DFT results

Task: estimate the r2SCAN+rVV10 result for FeB-type ZrSi.
Answer: a-axis length 6.990 angstrom, length of lattice vector b 3.787 angstrom and c-axis lattice parameter 5.308 angstrom
In the lab, ZrSi (Pnma) shows a = 6.968, b = 3.778, c = 5.291 Å (diffraction, on the paper's own axes).

Q: What does RPBE give for B1 CsF?
A: The volume is 31.6 A^3/atom.
In experiments on CsF (Fm-3m), the volume is 27.11 Å³/atom (diffraction).

Q: What does PBE0 give for C15 GdFe2 (Fd-3m)?
A: The volume is 17.8 A^3/atom.

Task: estimate the r2SCAN+D4 result for rock-salt YbS.
Answer: formation energy per atom -2.50 eV per atom
In experiments on YbS (Fm-3m), the formation enthalpy is -97.9 kcal/mol (298 K).

Q: What does r2SCAN+rVV10 give for RbFeMo₂O₈ (P3̄m1, trigonal) (remark: in its own antiferromagnetic order)?
A: The net spin moment is 0.00 μB per atom.

Q: What does G₀W₀@PBE give for inverse spinel MgIn₂S₄ (Imma, orthorhombic) (on the r2SCAN structure)?
A: The calculated E_g is 1.99 eV.

Task: estimate the r2SCAN-L result for tetragonal Mo5Si3 (I4/mcm).
Answer: a-axis length 9.662 angstrom and c-axis lattice parameter 4.905 angstrom
Measurements on it find a = 9.62, c = 4.9 Å (pure, not carbon-stabilised).

Task: estimate the PBE+D3 result for Na2O2 (P-62m).
Answer: formation energy per atom -1.16 eV per atom
When it is measured, the formation enthalpy is -510.9 kJ/mol (298 K).

Task: estimate the PBE+D3 result for In(OH)3 (R-3).
Answer: a-axis length 11.343 angstrom and c-axis lattice parameter 6.878 angstrom

Q: What does RPA give for α-BeCl₂ (Ibam, orthorhombic) (on the r2SCAN+rVV10 structure)?
A: The cohesion energy is 3.51 eV per atom.
In the lab, BeCl2 (phase not stated) shows a cohesive energy of 258.9 kcal/mol, or 3.742 eV per atom.

Q: What does mTASK give for zinc-blende ZnSe (F-43m) (on the r2SCAN structure)?
A: The calculated E_g is 2.92 eV.
In the lab, it shows a band gap of 2.58 eV (298 K).

Task: estimate the optB86b-vdW result for NaBrO₃ (P2₁3, cubic).
Answer: longitudinal elastic wave velocity 4.12 km s⁻¹, shear sound velocity 2.38 km s⁻¹ and Debye temperature (Θ_D) 319 K
Experiment gives NaBrO3 (P213) a longitudinal speed of sound of 3.945 km/s (cubic, single crystal, 300 K, Hill average of single-crystal constants, adiabatic, ultrasonic pulse), a transverse speed of sound of 2.236 km/s (cubic, single crystal, 300 K, Hill average of single-crystal constants, adiabatic, ultrasonic pulse) and a Debye temperature of 247 K.

Task: estimate the BEEF-vdW result for Cs₃Bi₂I₆Cl₃ (P3̄m1, trigonal).
Answer: formation energy per atom -1.23 eV per atom

Q: What does vdW-DF2 give for Heusler Mn₂VGa?
A: The a-axis length is 5.928 angstrom.
Experimentally, it has a = 5.914 Å (polycrystal, powder XRD).

Q: What does AM05 give for MgCr2O4 (Cmcm)?
A: The spin magnetic moment μ_S on the chromium atom is 2.20 μ_B.
As measured, MgCr2O4 (I41/amd) has an ordered moment of 1.94 μB (for Cr, neutron diffraction).

Q: What does r2SCAN give for chalcopyrite CdGeAs₂?
A: The formation energy per atom is -0.15 eV per atom.
As measured, CdGeAs2 (I-42d) has a formation enthalpy of -64.8 kJ/mol, or -0.168 eV/atom.

Q: What does HSEsol give for Cu₁₂Sb₄S₁₃ tetrahedrite?
A: The net spin moment is 0.07 μB per atom.

Q: What does G₀W₀@r2SCAN give for Zn₃As₂ (P4₂/nmc, tetragonal) (on the r2SCAN structure)?
A: The calculated smallest direct band-gap energy E_g,dir is 0.57 eV.
In the lab, Zn3As2 (I41/acd) shows a band gap of 1.0 eV.

Q: What does PBE+U give for Fe₄O₅ (Cmcm, orthorhombic)?
A: The bulk modulus B_0 is 161 GPa.
In experiments on it, the bulk modulus is 190 GPa (single-crystal and powder X-ray diffraction in neon).

Q: What does HSEsol give for RbSb (P2₁2₁2₁, orthorhombic)?
A: The calculated E_g is 1.10 eV.
In experiments on it, the band gap is 0.88 eV.

Task: estimate the r2SCAN+D3 result for Sr2YNbO6 (P21/c).
Answer: electronic contribution to the dielectric constant 4.23

Q: What does LDA give for Zn2P2S6 (C2/m)?
A: The volume is 18.7 A^3/atom.

Task: estimate the AM05 result for khatyrkite (CuAl₂).
Answer: rigidity modulus μ of the isotropic aggregate 45.7 GPa, isotropic Young's modulus 121 GPa, isotropic Poisson's ratio 0.319, C11 191 GPa, C12 75.1 GPa and C13 63.7 GPa
In experiments on CuAl2 (I4/mcm), the shear modulus is 41.4 GPa (4.2 K, ultrasonic pulse-echo), the Young's modulus is 109.9 GPa (theta phase, 4.2 K, pulse-echo-overlap ultrasound) and the Poisson's ratio is 0.34 (4.2 K, ultrasonic pulse-echo).

Task: estimate the r2SCAN+rVV10 result for η-TiNi₃ (P6₃/mmc, hexagonal).
Answer: cohesion energy 5.38 eV per atom